Simulation summary

Crystal	Space group	System	measured	Functional	Remark	Result
ordered HfSn0.5Ge0.5O4	P2/m, #10	-	-	GGA-PBEsol	-	direction-averaged hole mass m_h (harmonic mean) 1.735 mₑ; Hill-averaged shear modulus G_H 103.8 GPa; Young's modulus E in the Hill approximation 268.5 GPa; Poisson's ratio (Voigt–Reuss–Hill average) 0.293; longitudinal sound speed in the polycrystalline material 6.638 km s⁻¹
germanium(II) selenide (GeSe)	-	atomically thin sheet	-	GLLB-SC	-	calculated lowest direct bandgap 1.549 eV
ScGeBi3Se7	P3m1, #156	-	-	r2SCAN+rVV10	-	V/N 26.9 Å3/atom
ZrSnSe4	-	sheet, -0.8% biaxial strain in its plane	-	r²SCAN	-	density of states N(E) averaged over approximately E_F ± 0.2 eV 0.153 states/eV per atom
cadmium dibromide (CdBr2)	-	atomically thin sheet, fixed HgBr2 cell	-	TPSS	-	conduction band minimum below the vacuum level 4.06 eV
anatase titanium(IV) oxide	-	-	smallest direct gap = 3.5 eV (anatase)	PBE0	-	calculated lowest direct bandgap 4.649 eV
NiBrI	-	atomically thin sheet	-	GGA-PBEsol	-	minimum optical phonon frequency ω_min at the Γ point (imaginary modes negative) 89.10 cm-1
hexagonal boron nitride	-	-2.4% biaxial strain parallel to (0001)	BN (hexagonal (layered), P63/mmc): smallest direct gap = 6.42 eV (film, 300 K, photocurrent excitation spectroscopy)	GW (G₀W₀@PBE)	-	calculated lowest direct bandgap 5.448 eV
TaMnCoAl	F-43m	-	-	GGA-PBE	-	V/N 13.1 Å3/atom
rutile hafnium(IV) oxide	P4_2/mnm, #136	-	HfO2 (phase not stated): density = 10.2 g/cm³	LDA	-	density 9.634 g/cc; mean nearest-neighbour distance 2.060 Å; unit-cell parameter a 4.777 Å; length of lattice vector c 3.180 Å; average of the 6 shortest interatomic distances from the Hf site 2.063 Å
cristobalite-type germanium(IV) oxide	P4_12_12, #92	-	GeO2 (phase not stated): formation enthalpy = -580 kJ/mol (298 K)	LDA	doubtful: it includes the strain energy of another functional's geometry	enthalpy of formation -1.83 eV atom⁻¹
vacancy-ordered double perovskite rubidium hexabromostannate(IV)	Fm-3m, #225	+0.5% biaxial strain parallel to (110)	-	GGA-PBE	-	electron effective mass m* 0.39 mₑ